WTeSe in R3m, #160 | hybrid DFT (HSE06) | calculated least direct gap 1.82 eV
shcherbinaite (vanadium(V) oxide) | DFT (r2SCAN) | electronic permittivity by r2SCAN 5.26; vs expt.: electronic permittivity = 4
LuBiSe3 in R3m | r²SCAN+rVV10 | volume 27.8 Å³ per atom
Ag2SrGeS4 in Pmn2_1, #31 | DFT (r2SCAN) | calculated least direct gap 2.04 eV
Li2LaAs2 in P4/nmm | r²SCAN+rVV10 | formation energy -1.13 eV per atom
AcIr2P2 in P4/nmm | DFT (r2SCAN) | density 12.54 g/cm³ | cohesive energy 5.93 eV/atom | states at Fermi level 0.40 per eV per atom
LiMg4GaO6 in P3112 | the Bethe-Salpeter equation (on r²SCAN's bands) | binding energy of the lowest singlet exciton by the Bethe-Salpeter equation 0.479 eV | height of the first bright exciton above the lowest singlet 0.000 meV | separation of the lowest singlet from the first that isn't dark 0.000 meV | total oscillator strength of the first bright exciton 0.95 per nm³ | best-polarised oscillator strength of the first bright exciton 2.9 per nm³
Hf2Ni2Sn in P3m1, #156 | DFT (r2SCAN) | volume 17.8 Å³ per atom
Na5FeO4 in Pmmn, #59 | DFT (r2SCAN) | volume 14.1 Å³ per atom; vs expt.: Na5FeO4 (Pbca): volume = 13.95 Å³/atom (diffraction)
K3OCl in R-3c, #167 | DFT-PBE | magnetic moment 0.00 μB per atom
K3AgTe5 in P2/m, #10 | r²SCAN+rVV10 | magnetic moment 0.00 μB per atom
Sc3Pt4In in R-3m, #166 | DFT (r2SCAN) | formation energy -1.18 eV per atom